1. Rb2Ag2Zn [Immm]: r2SCAN net magnetization 0.00 Bohr magnetons per atom
2. Cu2HgSiTe3S(010) surface [Cm, monoclinic]: r2SCAN+rVV10 surface formation energy 0.57 J m-2
3. NiAuF6 [P-1]: r2SCAN (remark: without scattering by spins) phononic thermal conductivity κ_ph parallel to the crystallographic a axis at 300 K from the BTE at the r2SCAN level 5.52 W/(m K), lattice thermal conductivity along the b axis at 300 K (BTE, r2SCAN) 5.49 W/(m K), r2SCAN BTE lattice thermal conductivity along c at 300 K 7.32 W/(m K), r2SCAN-BTE orientationally averaged lattice thermal conductivity at 300 K in the isotopically pure limit 5.98 W/(m K), max. principal κ_L (300 K, BTE, r2SCAN) 7.33 W/(m K)
4. Ta2Te9 [P-1]: r2SCAN+rVV10 enthalpy of formation -0.24 eV per atom
5. Na2HgSnSe4 [I-4, tetragonal]: r2SCAN+rVV10 enthalpy of formation -0.73 eV per atom
6. Sr2SiS4 [P2_1/m, monoclinic]: r2SCAN+rVV10 volumetric mass density 3.26 g cm⁻³, energy above the lowest-energy combination of other phases -65 meV atom⁻¹, cohesive energy 4.83 eV per atom [observed: density 3.18 g/cm³ (monoclinic, direct density measurement)]
7. La3YO6 [Ia-3, cubic]: HSE06 Δn at 193 nm (HSE06 bands) 0.000, index of refraction at λ = 193 nm (HSE06) 2.45
8. CuSiAsS [R3m, rhombohedral]: HSE06 computed band gap 1.03 eV
9. In3PS3 [Pmn2_1, orthorhombic]: LAK average volume per atom 28.0 Å3/atom
10. Cd3BeS4 [I-42m, tetragonal]: PBEsol, with HSE06's band energies momentum scattering time of holes 20 fs, μ_h along c (tetragonal, trigonal or hexagonal) 36 cm² V⁻¹ s⁻¹, μ_h (best axis, full matrix elements) 36 cm² V⁻¹ s⁻¹, p-type Seebeck coefficient magnitude predicted by that model for 10¹⁸ carriers/cm³ 490 μV K⁻¹, density of states effective mass m*_d of holes from HSE06 bands 1.00 m0, electron mobility perpendicular to the c axis in a tetragonal, trigonal or hexagonal crystal 330 cm² V⁻¹ s⁻¹
11. Fe5Co24 [I-43m, cubic]: r2SCAN shear modulus 71 GPa, Young's modulus 191 GPa
12. Be2Si2AsP3 [C2]: r2SCAN average volume per atom 17.2 Å3/atom
13. Li4PbO4 [Cmcm]: HSE06 computed smallest direct gap 3.01 eV
14. ZnAlSbTe [R3m, rhombohedral]: Boltzmann equation in the hybrid HSE06 relative weight of the Wigner coherence term in κ_lat at 300 K (BTE with the HSE06 hybrid functional) 0.26 %, κ_L anisotropy (max/min) at 300 K from the HSE06 phonon BTE 1.13, smallest eigenvalue of κ_lat (HSE06, phonon BTE, T = 300 K) 14.23 W/(m K), mean fractional phonon linewidth ⟨Γ/ω⟩ at T = 300 K from HSE06 0.6 %, direction-averaged lattice thermal conductivity κ_lat at 300 K from the HSE06 phonon BTE 15.44 W/(m K)
15. LiLa2OsO6 [P2_1/c, monoclinic]: r2SCAN largest atomic magnetic moment 1.33 μ_B, magnetization 0.00 T, E(lowest non-FM order) − E(FM) -22 meV per magnetic atom [observed: ordered moment 1.81 μB (powder, for Os, 3.5 K, neutron diffraction)]
16. MnGe2Te4 [R-3m, rhombohedral]: r2SCAN largest atomic magnetic moment 3.93 μ_B, magnetization 0.00 T, magnitude of the spin polarisation P at the Fermi energy 0.00 %, E(lowest non-FM order) − E(FM) -6 meV per magnetic atom